First-principles data

compound & space group & system & theory & calculated band gap Eg [eV] & experiment \\
\hline
ordered Cd₀.₅Zn₀.₅Se₀.₅S₀.₅ & Pmm2, No. 25 & superlattice, 1/1 stacking & AM05 & 0.9 & Cd0.5Zn0.5Se0.5S0.5 (wurtzite, P63mc): band gap 2.43 eV (film, 300 K, optical transmission) \\
ordered In₀.₇₅Ga₀.₂₅Te₀.₂₅Se₀.₂₅S₀.₅ & P3m1, No. 156 & superlattice, 1/1 stacking & HSE06@PBE & 1.2 & - \\
FeMnPdNi & Pmmm, No. 47 & - & DFT-LDA & 0.0 & - \\
CdO & Fm3̄m, No. 225 & - & GGA-PBE & 0.0 & optical gap 2.2 eV \\